Simulation summary

| compound | symmetry | expt. | functional | result |
|---|---|---|---|---|
| bismuth thioiodide | P3m1 | - | r2SCAN+D4 | minimum splitting between the top two valence bands near the VBM 0.34 eV; smallest principal effective mass of holes 0.89 mₑ; highest hole effective mass in any crystal direction 1.86 mₑ; vertical energy spacing from the valence band edge to the next band below 0.50 eV; mean in-plane effective mass of electrons m_e* 1.28 mₑ |
| LiAuC2 | P-6m2 | - | r2SCAN+D4 | minimum splitting between the top two valence bands near the VBM 0.00 eV; smallest principal effective mass of holes 0.51 mₑ; highest hole effective mass in any crystal direction 2.42 mₑ; vertical energy spacing from the valence band edge to the next band below 0.00 eV; limited electron density-of-states effective mass 0.57 mₑ |
| tetragonal bismuth(III) oxybromide | P4/nmm | - | r2SCAN+D4 | minimum splitting between the top two valence bands near the VBM 0.08 eV; smallest principal effective mass of holes 0.92 mₑ; highest hole effective mass in any crystal direction 4.27 mₑ; vertical energy spacing from the valence band edge to the next band below 0.44 eV; avg. intralayer hole eff. mass 0.92 mₑ |
| AlGeTe | R-3m | - | r2SCAN+D4 | minimum splitting between the top two valence bands near the VBM 0.38 eV; smallest principal effective mass of holes 0.15 mₑ; highest hole effective mass in any crystal direction 1.11 mₑ; vertical energy spacing from the valence band edge to the next band below 0.48 eV; averaged effective mass of the heavier carrier type (electron or hole) 0.36 mₑ; e–h directional contrast 64.3 |
| Li3Au(OH)2 | Pmmn | - | r2SCAN+D4 | minimum splitting between the top two valence bands near the VBM 0.00 eV; smallest principal effective mass of holes 0.18 mₑ; vertical energy spacing from the valence band edge to the next band below 0.00 eV; in-plane m*_h,max/m*_h,min 277.8; lightest in-plane hole effective mass 0.18 mₑ |
| hexagonal germanium(II) selenide | - | - | r2SCAN+D4 | minimum splitting between the top two valence bands near the VBM 0.52 eV; smallest principal effective mass of holes 0.40 mₑ; highest hole effective mass in any crystal direction 0.66 mₑ; vertical energy spacing from the valence band edge to the next band below 1.05 eV; mean in-plane effective mass of electrons m_e* 0.26 mₑ |
| LiBiO2 | Pnma | - | r2SCAN+D4 | minimum splitting between the top two valence bands near the VBM 0.00 eV; smallest principal effective mass of holes 0.33 mₑ; highest hole effective mass in any crystal direction 20.88 mₑ; vertical energy spacing from the valence band edge to the next band below 0.02 eV; avg. intralayer hole eff. mass 0.47 mₑ |
| iodine(I) bromide | Cmcm | - | r2SCAN+D4 | minimum splitting between the top two valence bands near the VBM 0.64 eV; smallest principal effective mass of holes 0.66 mₑ; highest hole effective mass in any crystal direction 9.32 mₑ; vertical energy spacing from the valence band edge to the next band below 0.88 eV; absolute CBM offset between spin channels 0.00 eV; splitting between the spin-up and spin-down valence band maxima 0.00 eV |
| Sb3AsO2S4 | P1 | - | r2SCAN+D4 | minimum splitting between the top two valence bands near the VBM 0.17 eV; smallest principal effective mass of holes 0.25 mₑ; highest hole effective mass in any crystal direction 23.18 mₑ; vertical energy spacing from the valence band edge to the next band below 0.24 eV; avg. intralayer hole eff. mass 0.35 mₑ; absolute CBM offset between spin channels 0.00 eV |
| molybdenite (moly disulfide) | P63/mmc | hole mass = 0.8 m_e (2H, in the basal plane, 20 K, ARPES) | r2SCAN+D4 | minimum splitting between the top two valence bands near the VBM 0.52 eV; smallest principal effective mass of holes 0.72 mₑ; highest hole effective mass in any crystal direction 0.88 mₑ; vertical energy spacing from the valence band edge to the next band below 1.09 eV; averaged effective mass of the heavier carrier type (electron or hole) 0.76 mₑ |
| Ge3Te2Se | P3m1 | - | r2SCAN+D4 | minimum splitting between the top two valence bands near the VBM 0.18 eV; smallest principal effective mass of holes 0.43 mₑ; highest hole effective mass in any crystal direction 17.71 mₑ; vertical energy spacing from the valence band edge to the next band below 0.30 eV; n-type N_v*K* 8.8 |
| Ga5Cr3O12 | I213 | - | r2SCAN+U | minimum splitting between the top two valence bands near the VBM 0.00 eV; smallest principal effective mass of holes 15.62 mₑ; highest hole effective mass in any crystal direction 15.62 mₑ; vertical energy spacing from the valence band edge to the next band below 0.09 eV; absolute CBM offset between spin channels 0.20 eV; splitting between the spin-up and spin-down valence band maxima 1.45 eV |